1. Al2AsSb [P-4m2], -2.4% uniaxial strain along [001]: HSE06 hybrid DFT calculated energy gap 1.38 eV
2. H3Tl [No. 221]: DFT (PBEsol) DOS within ~0.4 eV of EF 0.139 states/eV per atom
3. Au2S [No. 224], ε_biax = -1% in the (001) plane: TPSS calculated energy gap 2.02 eV
4. CaMg2Sb2 [No. 164], ε_biax = +0.5% in the (0001) plane: PET-OMAD-S+D3(BJ) (machine-learned potential) average lattice thermal conductivity at room temperature 6.074 W m⁻¹ K⁻¹, in-plane (⊥ c) lattice thermal conductivity at room temperature 6.024 W m⁻¹ K⁻¹, phonon thermal conductivity along the c-axis at room temperature 6.175 W m⁻¹ K⁻¹, direction-averaged lattice contribution to the thermal conductivity at room temperature with every element isotopically pure 6.146 W m⁻¹ K⁻¹; vs expt.: unstrained CaMg2Sb2 (P-3m1): thermal conductivity = 4.55 W/(m K) (polycrystal, 295 K, laser flash)
5. zinc-blende AlP [No. 216], under uniaxial strain of +2% in the [111] direction: DFT (PBEsol) unit-cell edge length a 5.490 Å, ρ_calc 2.327 g cm⁻³, mean NN distance 2.372 Å, minimum first-shell coordination distance d_min of Al 2.372 Å, longest Al–neighbour distance in the first coordination sphere 2.393 Å, mean lateral strain ε_lat -0.420 %; vs expt.: unstrained AlP (cubic, F-43m): density = 2.4 g/cm³ (300 K); unstrained AlP (zincblende, F-43m): a = 5.463 Å (300 K)
6. TaTiW2 [No. 123]: EAM (force field) (remark: without LO-TO splitting) top zone-centre optical mode 273 cm⁻¹
7. NbSiC2 [P-4m2]: r2SCAN+SOC DOS within ~0.2 eV of EF 0.280 states/eV per atom
8. TaVN2 [P-6m2]: DFT (PBEsol) formation energy from the elements -1.20 eV/atom
9. rhombohedral Ni3S2: DFT (PBE) calculated energy gap 0.00 eV; vs expt.: band gap = 0 eV (a metal, no gap)
10. Ca2N2Pb [No. 139]: PET-OMat-S (machine-learned potential) modulus of rigidity (Hill average) 53.99 GPa, E_VRH 132.3 GPa, elastic stiffness coefficient c11 159.1 GPa, elastic stiffness coefficient c12 46.34 GPa, elastic stiffness coefficient c13 39.71 GPa, elastic stiffness coefficient c33 152.1 GPa
11. MgZnO2 [P-6m2], -3% biaxial strain in the (0001) plane: HSE06@PBE calculated energy gap 3.34 eV; vs expt.: Mg0.5Zn0.5O (alloy): band gap = 4.5 eV (film, metastable solid solution)
12. SiSn [P-6m2], +1.5% biaxial strain in the (0001) plane: MS2 calculated energy gap 0.35 eV
13. AlAs2Ga [No. 156], P = 2 GPa: HSE06 hybrid DFT calculated Eg (direct) 1.723 eV
14. Al2O4Zn spinel, under uniaxial strain of +0.8% in the [001] direction: PET-OMat-S (machine-learned potential) average lattice thermal conductivity at room temperature 21.67 W m⁻¹ K⁻¹, in-plane (⊥ c) lattice thermal conductivity at room temperature 21.88 W m⁻¹ K⁻¹, phonon thermal conductivity along the c-axis at room temperature 21.26 W m⁻¹ K⁻¹, direction-averaged lattice contribution to the thermal conductivity at room temperature with every element isotopically pure 22.24 W m⁻¹ K⁻¹; vs expt.: unstrained Al2O4Zn (Fd-3m): thermal conductivity = 27.3 W/(m K) (ceramic, 97.0% dense, xenon flash)
15. GaInN2 [R3m]: CHGNet 0.3.0 (machine-learned potential) lowest optical phonon frequency at Γ (imaginary shown as negative) 85.19 cm⁻¹
16. AlSb, uniaxial strain ∥ [110]: +3%, transverse dimensions constant: HSEsol calculated energy gap 1.57 eV; vs expt.: unstrained AlSb (F-43m): band gap = 1.58 eV (indirect)